First-principles data

Calculations on PtLaGe₃ in I4mm (ε_[001] = +1.5%, uniaxial) with HSE06 yield a D(E) averaged from about 0.2 eV below to about 0.2 eV above E_F of 0.190 states/eV per atom, a ΔE vs. the undeformed cell of 1.674 meV per atom and a uniaxial stress (tension positive) of 1.722 GPa.
With LDA, we obtain for SnY₃C in Pm3̄m a V/N of 22 Å3/atom.
Calculations on PtCo₃Mg₄Sb₄ in P4̄3m with r2SCAN-L yield a formation energy of -0.3 eV/atom.
Calculations on NiCoMn₂Y₂Ge₄ in C222 with optB88-vdW (remark: doubtful: it includes the strain energy of another functional's geometry) yield a formation energy of -0.5 eV/atom.
Calculations on cadmium monoxide (CdO) in F4̄3m with PBEsol yield a mean phonon thermal conductivity κ_ph at a temperature of 300 K of 15.59 W/m-K and a Tr(κ_L)/3 at room temperature with zero isotopic mass variance of 16.18 W/m-K.
With HISS+SOC, we obtain for MgZn3S2Te2 in Pm a V/N of 25 Å3/atom.
Calculations on Ni4Zn3Al in I4/mmm with SevenNet-l3i5 (machine-learned potential) yield an isotropic shear modulus μ (Hill approximation) of 37.06 GPa, a Hill-averaged Young's modulus of 103.0 GPa, a c11 of 215.8 GPa, a c12 of 108.0 GPa, a c13 of 150.3 GPa and a c33 of 157.9 GPa.
With r2SCAN, we obtain for In3AlN2P2 in Amm2 a formation energy of -0.2 eV/atom.
With r2SCAN, we obtain for NbSb2 in Immm a formation energy of 0.4 eV/atom.
Calculations on copper(I) tetracyanoborate (CuBC₄N₄) in P4̄3m (ε_[001] = -1.5%, uniaxial) with PBEsol yield a ΔE vs. the undeformed cell of 0.155 meV per atom and a uniaxial stress (tension positive) of -0.210 GPa.
Calculations on AlGaIn₃P₅ in Cm (under 4 GPa pressure) with PET-OMat-S (machine-learned potential) yield a V/N of 23 Å3/atom.
Calculations on Au₅AgPtCd in Immm with PBEsol yield a formation energy of -0.1 eV/atom.
Calculations on Zn₃InAu₂ in P4̄m2 (cell parameters taken from Au₂InAl₃) with PBEsol yield a c-axis resistivity–mean free path product of 9.342 10⁻¹⁶ Ω m².
With r2SCAN, we obtain for AlCsH₂ in Cmcm a reciprocal of the direction-averaged inverse hole effective mass of 0.303 m₀.
Experiment gives Cu3SbS4 (I-42m) a formation enthalpy of -248 kJ/mol (powder, 298 K, EMF). Calculations on famatinite Cu₃SbS₄ with r2SCAN+SOC (remark: doubtful: it includes the strain energy of another functional's geometry) yield a formation energy of -0.3 eV/atom.
With LDA, we obtain for Al₅P₃As₂ in R3m a reciprocal of the direction-averaged inverse hole effective mass of 0.295 m₀.
With SCAN+rVV10, we obtain for VMoS₃Te in P3m1 a V/N of 20 Å3/atom.
With HSE06, we obtain for PbMgSe₂ in P3̄m1 a calculated E_g (direct) of 1.372 eV and a reciprocal of the direction-averaged inverse hole effective mass of 0.273 m₀.
With MS2, we obtain for TiW₃ in Pm3̄n a calculated band gap E_g of 0.0 eV.
With r2SCAN, we obtain for Al₄Ga₃Sr in P4/mmm a D(E) averaged from about 0.2 eV below to about 0.2 eV above E_F of 0.206 states/eV per atom.
With HSE06+D3(BJ), we obtain for Sb₂Se in P4/nmm a formation energy of 0.1 eV/atom.
Calculations on PbSrO₂ in P4mm with HSE06 yield a calculated band gap E_g of 2.0 eV.
With MACE-MPA-0 (machine-learned potential), we obtain for Pd₃Se₂ in R32 (under 10 GPa pressure) a lowest zone-centre optic mode frequency (negative when imaginary) of 102.8 cm^-1.
Calculations on Rb4HCl3 in Pm-3m with r2SCAN yield a V/N of 35 Å3/atom.
With HSE06, we obtain for AlNb₄C₂P in P6̄m2 a calculated band gap E_g of 0.0 eV.
With r2SCAN+rVV10, we obtain for MoNiP₂ in P6₃/mmc a calculated band gap E_g of 0.0 eV.
With r2SCAN+D3(BJ), we obtain for K₂Rb₃CsAs₂ in P3m1 (remark: doubtful: it includes the strain energy of another functional's geometry) a formation energy of -0.5 eV/atom.
With MACE-MPA-0 (machine-learned potential), we obtain for NbTaTi₂N₄ in I4/mmm a B_0 of 274 GPa.
Calculations on H₆O₂ICl in R3m with PET-MAD-S 1.6+D3(BJ) (machine-learned potential) yield a lowest zone-centre optic mode frequency (negative when imaginary) of 68.96 cm^-1.
With PET-OMat-S (machine-learned potential), we obtain for Mo₃WZr₂N₆ in P312 a lowest zone-centre optic mode frequency (negative when imaginary) of 95.03 cm^-1.
Calculations on Cu2Si in P-62m with PET-MAD-S 1.6 (machine-learned potential) yield a lowest zone-centre optic mode frequency (negative when imaginary) of 88.79 cm^-1.
Calculations on InWN3 in P21/m with PET-MAD-S 1.6 (machine-learned potential) yield an isotropic shear modulus μ (Hill approximation) of 34.89 GPa, a Hill-averaged Young's modulus of 92.91 GPa, a VRH Poisson's ratio of 0.331, a speed of sound (longitudinal, polycrystalline) of 4.309 km/s, a transverse sound velocity v_t of the polycrystalline aggregate of 2.164 km/s and a Debye characteristic temperature from elastic data of 291.8 K.